Simulation summary

Task: estimate the MACE-MPA-0 (machine-learned potential) result for orthorhombic ordered NiGe0.5Si0.5 (Pmc21).
Answer: volume per atom 12.9 Å3/atom

Task: estimate the hybrid DFT (HSE06) result for rhombohedral RbInS2 (R-3m).
Answer: calculated Eg^dir 3.005 eV and hole effective mass (harmonic mean over directions) 0.675 m_e

Q: What does DD-r2SCANH+SOC give for monoclinic Li3H3I2ClBr3 (Cm) (+0.5% (001) biaxial strain)?
A: The calculated Eg^dir is 6.828 eV.

Task: estimate the DFT-LDA result for hexagonal ordered W0.2Mo0.8C (P-6m2).
Answer: DOS near EF (about ±0.2 eV) 0.204 states/eV per atom

Q: What does DFT (PBEsol) give for monoclinic Zr3Au6Fe2Co (C2/m)?
A: The volume per atom is 16.0 Å3/atom.

Q: What does SOGGA give for hexagonal ordered Ti2Se0.5S0.5 (P-6m2) (remark: doubtful: the average over energy may be far from the value at the Fermi level itself, and can even change the other way)?
A: The DOS near EF (about ±0.2 eV) is 0.613 states/eV per atom.

Q: What does r2SCAN-L give for Nb5VIn2 (I4/mmm)?
A: The volume per atom is 18.4 Å3/atom.

Q: What does DFT (PBEsol) give for FeB2 (P6/mmm)?
A: The magnetic moment is 0.21 μB per atom.

Q: What does PET-OMAD-S+D3(BJ) (machine-learned potential) give for triclinic Mg4Cd2Te3S3 (P1)?
A: The volume per atom is 27.0 Å3/atom.

Q: What does PET-OMAD-S (machine-learned potential) give for rhombohedral Ca3N2 (R-3c)?
A: The volume per atom is 17.7 Å3/atom.

Q: What does DFT (r2SCAN) give for rhombohedral Al4P2AsSb (R3m) (remark: without LO-TO splitting)?
A: The ω_max(Γ) is 439 cm⁻¹.

Q: What does hybrid DFT (HSE06) give for cubic Sn6SiO8 (F-43m) (pressure: 10 GPa)?
A: The volume per atom is 15.9 Å3/atom.
Experiment gives Sn6SiO8 (P63mc) at ambient pressure a volume of 18.77 Å³/atom (diffraction).

Q: What does SevenNet-0 (machine-learned potential) give for hexagonal Ni3Au2Bi (P-6m2)?
A: The formation enthalpy is 0.12 eV/atom.

Task: estimate the rVV10 result for monoclinic HfSnPt2Se8 (P2/m) ([100] axis strained by +2.4%, remaining dimensions unchanged) (remark: without LO-TO splitting).
Answer: ω_max(Γ) 213 cm⁻¹

Q: What does DFT-LDA give for orthorhombic Cu2GeSe2Te (Imm2)?
A: The formation enthalpy is -0.17 eV/atom.

Q: What does GFN1-xTB (tight binding) give for 2H-WS2 (remark: doubtful: it relaxed to a cell whose proportions differ from the given one's by over 8%)?
A: The frequency of the lowest Γ-point optical mode (negative values denote imaginary frequencies) is 23.52 cm⁻¹.

Task: estimate the DFT (PBEsol) result for tetragonal TiZr2Al (I4/mmm) (same cell size and shape as ScZr2Al).
Answer: DOS near EF (about ±0.2 eV) 1.040 states/eV per atom, mean magnitude of the group velocity on the Fermi surface 2.730 10⁵ m/s, isotropically averaged Drude plasma energy 3.682 eV, free-carrier plasma energy in the ab plane 4.119 eV, intraband plasma energy for polarisation parallel to the c axis 2.595 eV and bulk resistivity × MFP, directional mean 12.69 10⁻¹⁶ Ω m²

Q: What does MACE-MPA-0 (machine-learned potential) give for monoclinic ordered HgS0.25Te0.75 (C2/m)?
A: The GH is 13.18 GPa, the modulus of elasticity (Hill average) is 35.71 GPa, the VRH Poisson's ratio is 0.355, the vL (polycrystal) is 2.541 km/s, the isotropic aggregate VS is 1.205 km/s and the Debye temperature ΘD from the average sound velocity is 133.2 K.

Q: What does HISS+SOC give for tetragonal ZrPd2Au (I4/mmm) (pressure: 10 GPa)?
A: The calculated energy gap is 0.00 eV.

Task: estimate the r2SCAN+rVV10 result for rhombohedral Nb2IrCo3 (R-3m) (same cell size and shape as Zr2IrCo3).
Answer: magnetic moment 0.96 μB per atom

Q: What does PET-OMAD-S (machine-learned potential) give for orthorhombic MgHg2Cd2S5 (Imm2)?
A: The GH is 15.74 GPa, the modulus of elasticity (Hill average) is 43.33 GPa, the VRH Poisson's ratio is 0.376, the vL (polycrystal) is 3.799 km/s, the isotropic aggregate VS is 1.692 km/s and the Debye temperature ΘD from the average sound velocity is 195.8 K.

Task: estimate the LDA+SOC result for tetragonal Fe5Ni (P4/mmm) (-1.5% axial strain in the [001] direction) (remark: not the ground state).
Answer: DOS near EF (about ±0.2 eV) 1.114 states/eV per atom, maximum local spin moment 2.348 μB and maximum absolute local orbital moment 0.066 μB

Task: estimate the GFN1-xTB (tight binding) result for cubic Nb (Fd-3m).
Answer: volume per atom 20.9 Å3/atom
When Nb (Im-3m) is measured, the volume is 18.07 Å³/atom (diffraction).

Task: estimate the DFT-LDA result for Ta2O5 (Cmmm) (+2% biaxial strain in the (001) plane).
Answer: volume per atom 14.0 Å3/atom
Measurements on unstrained Ta2O5 (Pmmm) find a volume of 12.73 Å³/atom (diffraction).

Task: estimate the DFT (r2SCAN) result for cubic Ca3GaO (Pm-3m) (-1.6% (001) biaxial strain) (remark: without LO-TO splitting).
Answer: ω_max(Γ) 342 cm⁻¹

Q: What does hybrid DFT (HSE06) give for tetragonal MgHgZn2Te4 (P-4m2)?
A: The theoretical density is 5.670 g/cm³, the ⟨dNN⟩ is 2.711 Å, the lattice parameter a is 4.467 Å, the unit-cell parameter c is 12.71 Å and the average distance from the Mg site to its 4 nearest neighbors is 2.786 Å.

Task: estimate the PBE0@PBE result for trigonal ordered Ga0.5Al0.5N (P3m1).
Answer: calculated Eg^dir 4.893 eV

Q: What does DFT (r2SCAN) give for tetragonal YScGa2N4 (P4mm) (same cell size and shape as YScIn2N4)?
A: The frequency of the lowest Γ-point optical mode (negative values denote imaginary frequencies) is -271.8 cm⁻¹.

Q: What does mBEEF give for tetragonal Pt2CdGa (P4/mmm) (remark: doubtful)?
A: The mean magnitude of the group velocity on the Fermi surface is 7.931 10⁵ m/s.

Task: estimate the DFT (r2SCAN) result for tetragonal TaNO (I41md) (remark: without LO-TO splitting).
Answer: ω_max(Γ) 793 cm⁻¹
When TaNO (P21/c) is measured, the highest zone-centre phonon is 835 cm⁻¹ (powder, Raman at ambient conditions).

Q: What does hybrid DFT (HSE06) give for monoclinic MgCuF4 (P21/c)?
A: The calculated energy gap is 4.71 eV.

Task: estimate the DFT (r2SCAN) result for tetragonal CaVO2H (P4/mmm) (remark: not the ground state; doubtful).
Answer: frequency of the lowest Γ-point optical mode (negative values denote imaginary frequencies) 159.6 cm⁻¹